Compound & Symmetry & System & experiment & Method & Result \\
\hline
MgRh2Ga4 & P42/mnm & - & - & DFT (r2SCAN) & permittivity at 633 nm (ε1) 7.7; permittivity at 633 nm (ε2) 17 \\
ordered Rb1.5Na0.5RuO4 & P-3m1 & - & - & DFT (r2SCAN) & mean Bader charge (Rb) 0.88 e; mean Bader charge (Na) 0.90 e; mean Bader charge (Ru) 2.06 e; mean Bader charge (O) -0.96 e \\
CaCu2O3 & Cmmm & - & - & DFT (r2SCAN) & electron density of states mass 7.8 m_e; effective density of conduction states at 300 K 5.5e+20 per cm³; distance to the next conduction band of its spin 0.61 eV; hole mass 1.2 m_e; hole density of states mass 5.8 m_e; effective density of valence states at 300 K 3.5e+20 per cm³ \\
RuAgAs & P4/nmm & 99Ru Mössbauer spectrum & - & DFT (r2SCAN) & isomer shift against Ru metal (Ru) -0.58 mm/s; quadrupole coupling (Ru) 0.14 mm/s; field gradient Vzz (Ru) 1.84 ×10²¹ V/m²; field gradient's asymmetry (Ru) 0.00 \\
In2HfI4Br2 & C2/m & - & - & r2SCAN+rVV10 & nearest neighbours (Hf–Br) 2.57 Å; nearest neighbours (Hf–I) 2.85 Å; nearest neighbours (In–Br) 3.47 Å \\
Cu2PdAlSe4 & I-42m & - & - & DFT (r2SCAN) & absorption of a small sphere in water (400 to 700 nm) 28 μm²/μm³; absorption of a small sphere in water (700 to 1350 nm) 15 μm²/μm³ \\
La3Mg3PtAu2 & P-62m & - & - & DFT (r2SCAN) & electrons per atom (filled shells, La 5d) 2.5; band centre from the Fermi level (filled shells, La 5d) -2.08 eV; electrons per atom (filled shells, La 4f) 0.2; band centre from the Fermi level (filled shells, La 4f) -1.73 eV; electrons per atom (filled shells, Pt 5d) 9.3; band centre from the Fermi level (filled shells, Pt 5d) -3.32 eV \\
Ca3ZnAl4 & Pmmn & - & - & DFT (r2SCAN) & mean Bader charge (Ca) 1.34 e; mean Bader charge (Zn) -1.70 e; mean Bader charge (Al) -0.58 e \\
berndtite (SnS2) & P-3m1 & 119Sn Mössbauer parameters & - & r2SCAN+rVV10 & isomer shift against CaSnO3 or SnO2 (Sn) 1.08 mm/s; quadrupole splitting (Sn) -0.08 mm/s; field gradient Vzz (Sn) 1.02 ×10²¹ V/m²; field gradient's asymmetry (Sn) 0.00 \\
Zr5Ga6 & Cmmm & - & - & DFT (r2SCAN) & states at the Fermi level per eV per atom of its element (Zr 4d) 0.92; states at the Fermi level per eV per atom of its element (Ga 4s) 0.005; states at the Fermi level per eV per atom of its element (Ga 4p) 0.14 \\
WNi4Pd & F-43m & - & - & DFT (r2SCAN) & unscreened plasma energy of free electrons 3.27 eV; lowest plasmon 9.41 eV; plasmonic quality −ε1/ε2 at 633 nm 0.01; sunlight absorbed by an opaque piece 33 %; daylight through a 10 nm film 11 %; mean interband ε2 from 800 to 2500 nm 73 \\
KNa11 & P6/mmm & - & - & DFT (r2SCAN) & plasma frequency 5.05 eV; rms Fermi velocity 9.09 ×10⁵ m/s; resistivity times mean free path 18.0 ×10⁻¹⁶ Ω m²; lowest plasma frequency 4.84 eV; highest plasma frequency 5.43 eV; resistivity times mean free path along best axis 15.3 ×10⁻¹⁶ Ω m² \\
Ba2ZnTeO6 & Fm-3m & - & Ba2ZnTeO6 (12-layer polytype, R-3m): bulk modulus = 108 GPa (powder, synchrotron X-ray diffraction in a diamond anvil cell with neon) & DFT (r2SCAN) & bulk modulus 133 GPa \\
Ba3Ag4In4 & Immm & - & - & DFT (r2SCAN) & mean Bader charge (Ba) 1.26 e; mean Bader charge (Ag) -0.73 e; mean Bader charge (In) -0.21 e \\
Cs3ScBi2 & Ibam & - & - & hybrid DFT (HSE06) & calculated least direct gap 0.93 eV; calculated band gap with spin-orbit coupling 0.74 eV; calculated least direct gap with spin-orbit coupling 0.74 eV \\
MgPd3Zn3 & R-3m & - & - & DFT (r2SCAN) & states at the Fermi level 0.34 per eV per atom \\